Calculated properties

When a Ga_Al center in 2H-aluminum phosphide (1 in 18) is calculated with RPBE+D3, the calculated widest gap near the Fermi level is 1.990 eV and the calculated gap between filled and empty levels is 1.990 eV. Experimentally, undoped AlP (F-43m) has a band gap of 2.45 eV (300 K, indirect absorption edge). When a neutral Pb vacancy (site 1 of 2) in CsTlPb2F6 [R3] (30-atom cell) is calculated with HSE06@PBE, the calculated widest gap near the Fermi level is 2.704 eV and the calculated gap between filled and empty levels is 1.569 eV. We ran DFT (PBEsol) on a Te_I center in a sheet of ZrPI (25% Te) and found that its calculated widest gap near the Fermi level is 0.996 eV and its calculated gap between filled and empty levels is 0.000 eV. When a Cu_Cd center in cadmium diphosphide [I4122] (1 in 8) is calculated with DFT (PBE), the calculated widest gap near the Fermi level is 0.739 eV and the calculated gap between filled and empty levels is 0.000 eV. Experimentally, undoped CdP2 (phase not stated) has a band gap of 2.02 eV. When NaCl-type thallium iodide is calculated with BLYP, the calculated widest gap near the Fermi level is 2.240 eV and the calculated gap between filled and empty levels is 2.240 eV. Experiment gives TlI (Cmcm) a band gap of 2.79 eV. We ran DFT (PBE) on CuAu-type In0.5Ga0.5P and found that its calculated widest gap near the Fermi level is 0.982 eV and its calculated gap between filled and empty levels is 0.982 eV. As measured, In0.5Ga0.5P (phase not stated) has a band gap of 1.83 eV (p-type layer in tandem cell). When a B-on-Zn substitution in trigonal MgCd2ZnS4 [P3m1] (1/4 substitution) is calculated with DFT (r2SCAN), the calculated widest gap near the Fermi level is 2.061 eV and the calculated gap between filled and empty levels is 0.000 eV. We ran DFT (PBEsol) on a two-dimensional (2D) nanosheet of ScGeSbTe4 and found that its calculated widest gap near the Fermi level is 0.347 eV and its calculated gap between filled and empty levels is 0.347 eV. When PbCdSSe [R3m] is calculated with HSE06@PBE, the calculated widest gap near the Fermi level is 1.064 eV and the calculated gap between filled and empty levels is 1.064 eV. We ran DFT (r2SCAN) on Sc5AlN6 [P2/m] and found that its calculated widest gap near the Fermi level is 0.541 eV and its calculated gap between filled and empty levels is 0.541 eV. We ran GFN1-xTB (tight binding) on ordered W0.75Mo0.25S0.5Se1.5 [Pm] and found that its calculated widest gap near the Fermi level is 1.268 eV and its calculated gap between filled and empty levels is 1.268 eV. When ordered ZnSe0.5S0.5 [P3m1] is calculated with DFT (r2SCAN), the calculated widest gap near the Fermi level is 2.057 eV and the calculated gap between filled and empty levels is 2.057 eV.